First-principles data

SnPbSe2, 2D form by HSEsol (remark: doubtful) => VBM depth below vacuum 4.43 eV
wurtzite indium mononitride (10-10) surface (P6_3mc), 6.2 Å slab by rSCAN => electron affinity χ 4.66 eV; vs experiment: InN (P63mc): electron affinity = 5.8 eV (approximate)
MgSn2GeO4, sheet by SCAN => E_f -1.56 eV per atom
Ti2MoSi6 (C222), neutral V_Mo, 36 atoms/cell by GGA-PBEsol => DOS near EF (about ±0.4 eV) 0.361 states/eV per atom
Ge4S2SeTe (Pm) by optB86b-vdW => V/N 23.4 Å^3/atom
C11b tungsten silicide (110) surface, 11.3 Å slab by GGA-PBE => E_vac − EF 4.44 eV; vs experiment: WSi2 (I4/mmm): work function = 4.7 eV (approximate mid-value of reported values)
rhombohedral indium zinc sulfide by PBE+D3(BJ) => V/N 22.7 Å^3/atom; vs experiment: volume = 22.65 Å³/atom (diffraction)
Cs2TeI6 (Fm-3m), (111) surface, 13.4 Å film by PBE0@PBE => calculated Eg 2.78 eV; vs experiment: bulk Cs2TeI6 (Fm-3m): optical gap = 1.59 eV (approximate, UV-visible diffuse reflectance)
MoB4 (Immm), neutral B vacancy, 40-atom cell by GGA-PBEsol => average outward displacement of the defect's nearest neighbors 0.089 angstrom, maximum atomic displacement in the host lattice 0.295 angstrom
TiMoSi4 (001) surface (P2/c), 8.9 Å slab by PET-OMat-S (machine-learned potential) => γ_surf 1.86 J/m²
thallous chloride (TlCl) (Fm-3m), (001) surface plane, 16.3 Å slab by PET-OMAD-S (machine-learned potential) => γ_surf 0.09 J/m²
CaCdCl4 (C2/m), 2D form, 2 monolayers by PBEsol+D3(BJ) => electron affinity χ 4.15 eV
Sn2ZrPtS4Se4, neutral V_Sn in a sheet, 36 atoms/cell by GGA-PBE => VBM depth below vacuum 5.90 eV
WMoSe4 (Pmmn) by PET-OMAD-S+D3(BJ) (machine-learned potential) => V/N 18.8 Å^3/atom
wurtzite zinc monoxide (P6_3mc), neutral V_Zn, 36 atoms/cell by PBE+U (remark: doubtful: the moment doesn't fit the electron count, so bands are partly filled on this k-mesh) => calculated largest Eg near the Fermi energy 1.202 eV, calculated occupied-unoccupied gap 0.000 eV; vs experiment: undoped ZnO (wurtzite, P63mc): band gap = 3.37 eV (bulk)
NiCu (C2/m), (100) surface, 8.1 Å film by vdW-DF-C09 (remark: doubtful: it includes the strain energy of another functional's geometry) => γ_surf 2.43 J/m²